PET-OMat-S (machine-learned potential) run on AuCu3-type YIn3 (Pm-3m), -4.5% biaxial strain in the (001) plane finished: volume = 24.2 Å³ per atom; vs experiment: unstrained YIn3 (Pm-3m): volume 24.33 Å³/atom (diffraction)
DFT-PBEsol run on Na3As-type sodium phosphide, +2% biaxial strain in (0001), no Poisson relaxation (remark: without LO-TO splitting) finished: highest zone-center phonon = 224 cm⁻¹
RPBE run on orthorhombic Pd4SrBaAs4 (Cmmm) finished: density of states within about 0.4 eV of the Fermi level = 0.431 states/eV per atom
PET-OMAD-S (machine-learned potential) run on WC-type TaC (P-6m2) finished: shear modulus (Hill average) = 128.7 GPa, Young's modulus (Hill average) = 333.3 GPa, elastic constant C11 = 434.7 GPa, elastic constant C12 = 149.7 GPa, elastic constant C13 = 172.7 GPa, elastic constant C33 = 616.6 GPa; vs experiment: TaC (B1, Fm-3m): shear modulus 220 GPa (300 K); TaC (Fm-3m): Young's modulus 579 GPa
RPBE+D3 run on zinc-blende ZnS finished: volume = 19.6 Å³ per atom; vs experiment: volume 19.84 Å³/atom (diffraction)
DFT-PBE run on tetragonal WZrN (P4/nmm) finished: density of states within about 0.2 eV of the Fermi level = 0.915 states/eV per atom
DFT-PBEsol run on tetragonal diplatinum silicide, +2.25% axial strain in the [100] direction finished: lattice constant c = 5.909 Å, density = 15.07 g/cm³, mean distance to the nearest neighbour = 2.447 Å, shortest distance from Pt to its first shell of neighbours = 2.447 Å, longest distance from Pt to its first shell of neighbours = 2.976 Å, mean transverse strain = -0.888 %; vs experiment: unstrained Pt2Si (I4/mmm): density 16.268 g/cm³ (X-ray); unstrained Pt2Si (I4/mmm): a = 3.948, c = 5.963 Å (diffraction)
DFT-r2SCAN run on fluorite-type lanthanum dihydride, under biaxial strain of -1% in the (001) plane finished: density of states within about 0.2 eV of the Fermi level = 0.302 states/eV per atom, mean Fermi velocity = 5.363 10⁵ m/s, Drude plasma energy (mean over directions) = 3.996 eV, Drude plasma energy (in the basal plane) = 4.033 eV, Drude plasma energy (along c) = 3.921 eV, resistivity times mean free path, ρλ (mean over directions) = 17.21 10⁻¹⁶ Ω m²; vs experiment: LaH2 (Fm-3m): plasma energy 3.88 eV (film, ellipsometry)
DFT-r2SCAN run on RuMo (R-3m) finished: density of states within about 0.2 eV of the Fermi level = 0.961 states/eV per atom, mean Fermi velocity = 5.857 10⁵ m/s, Drude plasma energy (mean over directions) = 8.743 eV, Drude plasma energy (in the basal plane) = 9.289 eV, Drude plasma energy (along c) = 7.533 eV, resistivity times mean free path, ρλ (mean over directions) = 4.705 10⁻¹⁶ Ω m²
SevenNet-0 (machine-learned potential) run on tetragonal perovskite lead titanate, under biaxial strain of +2.4% in the (001) plane (remark: doubtful: it relaxed to a cell whose proportions differ from the given one's by over 8%) finished: energy relative to the unstrained cell = 6.320 meV/atom, mean in-plane stress, positive in tension = 2.816 GPa
DFT-PBEsol run on tetragonal Ni2YSi2 (I4/mmm) finished: bulk modulus = 149 GPa
vdW-DF-C09 run on hexagonal Al2CuPt (P-6m2) (remark: without LO-TO splitting) finished: highest zone-center phonon = 341 cm⁻¹